Computed values

| crystal | symmetry | case | functional | result | experimental value |
|---|---|---|---|---|---|
| low cristobalite (SiO$_2$) | - | P = 1.5 GPa | DFT (PBEsol) | lattice constant a 4.897 Å; lattice constant c 6.743 Å; density 2.468 g/cm³; mean distance to the nearest neighbour 1.621 Å; shortest distance from O to its first shell of neighbours 1.621 Å; longest distance from O to its first shell of neighbours 1.622 Å | SiO2 (cristobalite, P41212) at ambient pressure: density = 2.26 g/cm³ (X-ray density, phase in fly ash sintered at 1200 C, X-ray diffraction); SiO2 (α-cristobalite, P41212) at ambient pressure: a = 4.96, c = 6.94 Å |
| HfWAlC | P-6m2 | - | DFT (PBEsol) | lattice constant a 3.105 Å; lattice constant c 13.84 Å; density 11.54 g/cm³; mean distance to the nearest neighbour 2.334 Å | - |
| CdZnSe2 | P-4m2 | at 6 GPa | DFT (PBEsol) | lattice constant a 4.002 Å; lattice constant c 5.778 Å; density 6.024 g/cm³; mean distance to the nearest neighbour 2.429 Å; shortest distance from Zn to its first shell of neighbours 2.388 Å; longest distance from Zn to its first shell of neighbours 2.388 Å | - |
| tetragonal B$_3$N$_2$As | I-4m2, no. 119 | ε$_{biax}$ = +1.6% in the (001) plane | DFT (PBEsol) | lattice constant a 2.876 Å; lattice constant c 12.03 Å; density 4.519 g/cm³; mean distance to the nearest neighbour 1.714 Å; shortest distance from As to its first shell of neighbours 1.958 Å; longest distance from As to its first shell of neighbours 1.958 Å | - |
| trigonal AlAg | P-3m1, no. 164 | - | DFT (PBEsol) | lattice constant a 2.903 Å; lattice constant c 8.942 Å; density 6.864 g/cm³; mean distance to the nearest neighbour 2.738 Å | - |
| InBPSb | R3m | +3% biaxial strain in the (0001) plane | DFT (PBEsol) | lattice constant a 4.016 Å; lattice constant c 19.35 Å; density 5.130 g/cm³; mean distance to the nearest neighbour 2.211 Å; shortest distance from P to its first shell of neighbours 1.952 Å; longest distance from P to its first shell of neighbours 1.952 Å | - |
| CrB-type CaSi | - | P = 8 GPa | DFT (PBEsol) | lattice constant a 4.282 Å; lattice constant b 10.26 Å; lattice constant c 3.746 Å; density 2.751 g/cm³; mean distance to the nearest neighbour 2.652 Å; shortest distance from Ca to its first shell of neighbours 2.936 Å | CaSi (Cmcm): a = 4.59, b = 10.795, c = 3.91 Å (diffraction, on the paper's own axes); CaSi (orthorhombic, Cmcm) at ambient pressure: density = 2.32 g/cm³ |
| trigonal AlBNP | P3m1, no. 156 | -0.5% uniaxial strain parallel to [11-20] | DFT (PBEsol) | lattice constant a 3.153 Å; lattice constant c 5.307 Å; density 3.017 g/cm³; mean distance to the nearest neighbour 1.764 Å; shortest distance from B to its first shell of neighbours 1.593 Å; longest distance from B to its first shell of neighbours 1.593 Å | - |